PBE+D3(BJ) run on ordered WS0.25Se1.75 in P3m1 finished: calculated Eg (direct) = 1.103 eV
HSE run on InAlPSb in Pmm2 finished: calculated Eg (direct) = 0.746 eV
HSE06@PBE run on SnSSe, 2D slab, uniaxial strain of +1.5% in the sheet plane, transverse to the shortest primitive vector finished: calculated Eg (direct) = 1.618 eV
GGA-PBEsol run on AlGa2Sc3N6 in Cm finished: calculated Eg (direct) = 2.133 eV
PBE0@PBE run on Ba2OCl2 in Ibam finished: calculated Eg (direct) = 5.480 eV
GGA-PBEsol run on Pb3Zr2TiO9 in Pm, +2% biaxial strain in the (001) plane, other dimensions held finished: calculated Eg (direct) = 2.739 eV
HSE06@PBE run on ferroelectric LiNbO3 in R3c, at 3 GPa finished: calculated Eg (direct) = 5.558 eV [measured: LiNbO3 (R3c) at ambient pressure: smallest direct gap 4.12 eV (optical absorption)]
GGA-PBEsol run on Li2NaF3 in Immm, at 4.5 GPa finished: calculated Eg (direct) = 7.917 eV
HSEsol run on titanium dioxide in P42/nmc, fixed HfO2 cell finished: calculated Eg (direct) = 3.492 eV [measured: unstrained TiO2 (anatase, I41/amd): smallest direct gap 3.5 eV]
HSE run on tetragonal silicon disulfide finished: calculated Eg (direct) = 3.945 eV
PW91 run on double perovskite cesium silver antimony chloride, [001] axis strained uniaxially by -3% finished: calculated Eg (direct) = 2.334 eV
r2SCANh run on 2H-SnS2 in P-3m1 finished: calculated Eg (direct) = 2.740 eV [measured: smallest direct gap 2.88 eV (optical measurement)]